DFT results

Cu$_2$Au$_3$Zr$_3$ (P$\bar{6}$2m, No. 189) was studied in HSEsol, where its mean atomic volume equals 17.6 Å³/atom.

Within EAM (force field), W$_3$Ta$_2$Mo (Cmm2, No. 35) is found to have a mean atomic volume of 16.5 Å³/atom.

Within hybrid DFT (HSE06), ε-triiron nitride (remark: doubtful) is found to have a mean atomic volume of 11.3 Å³/atom. In the lab, it shows a volume of 10.58 Å³/atom (diffraction).

Within r2SCAN+D4+SOC, InK$_3$P$_2$ (Ibam, No. 72) is found to have a mean atomic volume of 31.1 Å³/atom.

Within hybrid DFT (HSE06), Pb$_2$SnSe$_3$ (P$\bar{3}$m1, No. 164) is found to have a mean atomic volume of 28.7 Å³/atom.

Within HISS, ZnMgS$_2$ (I$\bar{4}$2d, No. 122) (+1% uniaxial strain parallel to [110]) is found to have a mean atomic volume of 21.1 Å³/atom.

Within DFT (r2SCAN), AlNaS$_2$ (R$\bar{3}$m, No. 166) is found to have a mean atomic volume of 17.8 Å³/atom.

CuScSe$_2$ (C2/m, No. 12) was studied in DFT (r2SCAN), where its mean atomic volume equals 20.8 Å³/atom.

Sn$_2$CdPb$_2$S$_5$ (R$\bar{3}$m, No. 166) (-0.75% (0001) biaxial strain) was studied in DFT (r2SCAN), where its mean atomic volume equals 24.3 Å³/atom.

BaCu2P4 (Fddd) was studied in DFT (r2SCAN), where its mean atomic volume equals 21.1 Å³/atom.

Within SevenNet-l3i5 (machine-learned potential), Sn$_8$Cu$_2$AuAg (I4/mmm, No. 139) is found to have a mean atomic volume of 24.6 Å³/atom.

Within WC, Sc$_2$LaCs$_3$S$_6$ (Cm, No. 8) is found to have a mean atomic volume of 27.1 Å³/atom.

Sb$_2$S$_2$Se (R$\bar{3}$m, No. 166) (-0.75% (0001) biaxial strain) was studied in optB86b-vdW, where its mean atomic volume equals 25.1 Å³/atom.

Pb$_2$Cu$_2$ScCa (P$\bar{3}$m1, No. 164) (+1.5% (0001) biaxial strain) was studied in hybrid DFT (HSE06), where its mean atomic volume equals 22.9 Å³/atom.

Within SevenNet-l3i5 (machine-learned potential), ScIrRhSi2 (I-4m2) is found to have a mean atomic volume of 15.8 Å³/atom.

Within vdW-DF2, Au$_3$SF$_2$ (Immm, No. 71) (+0.8% uniaxial strain parallel to [100]) is found to have a mean atomic volume of 19.1 Å³/atom.

PbPd$_5$ (R32, No. 155) was studied in r2SCAN+SOC, where its mean atomic volume equals 16.1 Å³/atom.

Tl$_3$Y$_2$LaSe$_6$ (C2/m, No. 12) was studied in SevenNet-l3i5 (machine-learned potential), where its mean atomic volume equals 30.7 Å³/atom.

Within rVV10, In$_3$Sc$_2$YN$_6$ (P$\bar{3}$m1, No. 164) is found to have a mean atomic volume of 13.1 Å³/atom.

Within DFT (r2SCAN), CrY$_2$N (R$\bar{3}$m, No. 166) (+3% (0001) biaxial strain) is found to have a mean atomic volume of 21.4 Å³/atom.

Within DFT-PBEsol, Ag$_3$SbS$_2$TeSe (P1, No. 1) is found to have a mean atomic volume of 25.7 Å³/atom.

Within DFT-PBEsol, InTi$_3$ (Pm$\bar{3}$n, No. 223) is found to have a mean atomic volume of 17.4 Å³/atom.

PbGe$_5$ (Cm, No. 8) was studied in hybrid DFT (HSE06), where its mean atomic volume equals 25.8 Å³/atom.

HfMoSn2S8 (C2/m) (-0.75% biaxial strain in the (010) plane) was studied in DFT-PBEsol, where its mean atomic volume equals 22.1 Å³/atom.